Simulation summary

compound; space group; case; functional; remark; result; experiment
alpha-stannous tungstate; -; -; r²SCAN+rVV10; -; "shear modulus G 40 GPa; Young's modulus (Y) 105 GPa"; -
NaLuPt6Ag2B2; P6/mmm, no. 191; (0001) surface plane, slab: large; RPBE; -; "ΔE_H (RPBE) -0.22 eV; ΔE_S (RPBE) -0.95 eV; DFT-RPBE ΔΔE_ads(H − S) 0.73 eV"; -
zirconium copper carbide Zr4CuC2; P63/mmc, no. 194; -; DFT (r2SCAN); -; magnetic moment 0.00 μ_B/atom; -
BaHf6Ta2Sb4S24; P-31m, no. 162; -; DFT (r2SCAN); -; "shear modulus G 13 GPa; Young's modulus (Y) 34 GPa"; -
intermetallic NbAg; P4/nmm, no. 129; (103) surface plane; DFT (r2SCAN); -; work function 4.07 eV; -
LuGaO3; P63cm; -; a search for hops corrected in HSE06 (with a learned potential, which alone relaxed some or all structures); -; E_m (Cu_i, lowest-barrier path, HSE06) 0.49 eV; -
Th5Ag2Sb; I4/mcm; -; r²SCAN+rVV10; -; "shear modulus G 14 GPa; Young's modulus (Y) 39 GPa"; -
B2 TaMo; -; -; DFT (r2SCAN); -; "ρ_calc 13.84 g/cm^3; energy above the lowest-energy combination of other phases -7 meV atom⁻¹; crystal binding energy relative to isolated atoms 6.96 eV/atom; DOS(E_F) 0.58 per eV per atom"; -
Cs3AgCu2Te2S; Cmcm; Ni on Cu's site; the study of a defect (r²SCAN, along one configuration coordinate); -; "FWHM of the defect emission band at room temperature 0.32 eV; defect Huang-Rhys factor S 36.3"; -
Sc2O2Se; P63/mmc; N on O's site; a hydrogen-like model (on r²SCAN+rVV10's band mass); a hydrogen-like estimate; "dopant acceptor level above the VBM 0.04 eV; deepest defect level measured from the nearest band edge 0.04 eV"; -
intermetallic TiTc2; Cmmm, no. 65; -; DFT (r2SCAN); -; volume per atom 14.6 A^3/atom; -
cadmium titanium telluride Cd14TiTe16; P-42m, no. 111; -; DFT (r2SCAN); -; magnetic moment 0.00 μ_B/atom; -
GeNb3S6; P63/mcm, no. 193; -; r²SCAN+rVV10; -; K_0 70 GPa; -
cesium scandium hafnium nitride CsSc2Hf5N8; R-3m, no. 166; -; DFT (r2SCAN); -; K_0 185 GPa; -
YZrRe3Os; P63mc; (11-22) surface; DFT (r2SCAN); -; surface energy per unit area 2.69 J/m^2; -
Si2Se3S; Cm; (001) surface; r²SCAN+rVV10; from the mean of two unlike faces; "E_vac − E_CBM (semilocal DFT) 3.74 eV; ionization potential (semilocal DFT) 6.00 eV"; -
titanium tantalum oxide Ti4Ta2O13; C2/m, no. 12; -; DFT (r2SCAN); -; K_0 202 GPa; -
RbHf4N5; R-3m; -; DFT (PBEsol); -; magnetic moment 0.00 μ_B/atom; -
scandium zirconium oxide Sc2ZrO; Cmmm, no. 65; (100) surface plane; DFT (r2SCAN); -; surface energy per unit area 1.30 J/m^2; -
intermetallic Ti5Os4; P-3m1, no. 164; -; DFT (r2SCAN); -; K_0 237 GPa; -
beryllium tin oxide BeSn3O7; P63, no. 173; -; DFT (r2SCAN); -; magnetic moment 0.00 μ_B/atom; -
WTe2S2O15; Cc; -; r²SCAN+D4; -; "ρ_calc 4.83 g/cm^3; energy above the lowest-energy combination of other phases 46 meV atom⁻¹"; -
Be4PoTe3; Pmn21; -; r²SCAN+rVV10; -; "ρ_calc 5.67 g/cm^3; energy above the lowest-energy combination of other phases 8 meV atom⁻¹; crystal binding energy relative to isolated atoms 3.55 eV/atom"; -
germanium arsenide (GeAs); P-6m2, no. 187; -; vdW-DF-cx; -; calculated band gap E_g 0.00 eV; GeAs (monoclinic layered, C2/m): band gap = 0.8 eV (single crystal, 77 K, scanning tunnelling spectroscopy)
BaSrZnGaPO3; P4/nmm, no. 129; (001) surface plane; HSE06, as a correction to r²SCAN+rVV10; -; "IP (HSE06) 2.19 eV; EA (HSE06, most stable surface) 0.39 eV"; -
titanium iridium aluminum oxide Ti3Ir2AlO; Fd-3m, no. 227; -; DFT (PBEsol); -; "shear modulus G 116 GPa; Young's modulus (Y) 298 GPa"; -
Ca3SbN; Pm-3m, no. 221; temperature: 300, doping: 20; DFT (r2SCAN); -; "N_v*K* for electrons (n = 10²⁰ cm⁻³, T = 300 K) 2.0; n-type power factor anisotropy at room temperature (best-axis peak over worst-axis value at the same doping) 1.0; complexity factor (p-type, 10²⁰ carriers/cm³, 300 K) 1.3; ratio of the maximum p-type power factor along the best axis to the worst-axis power factor at the same carrier concentration and 300 K 1.0"; -
Be4B6O13; R3m; -; hybrid DFT (HSE06); -; calculated band gap E_g 8.62 eV; -
LiZn10GaGe8Se16S12; C2, no. 5; point defect As_Se; the study of a defect (r²SCAN+rVV10, against HSE06's band edges); -; E_f(defect) at E_F = (E_V + E_C)/2 for the most favorable chemical potentials 1.31 eV; -
anti-ReO3 copper(I) nitride; -; -; DFT (r2SCAN); -; magnetic moment 0.00 μ_B/atom; -
intermetallic Sc3NiPt2; P-3m1, no. 164; (10-11) surface plane, no spin; DFT (r2SCAN); -; surface energy per unit area 1.42 J/m^2; -
intermetallic Ni2Au3Zn2Ga; P4/nmm, no. 129; -; DFT (r2SCAN); -; "ρ_calc 13.26 g/cm^3; energy above the lowest-energy combination of other phases 33 meV atom⁻¹; crystal binding energy relative to isolated atoms 3.39 eV/atom; DOS(E_F) 0.37 per eV per atom"; -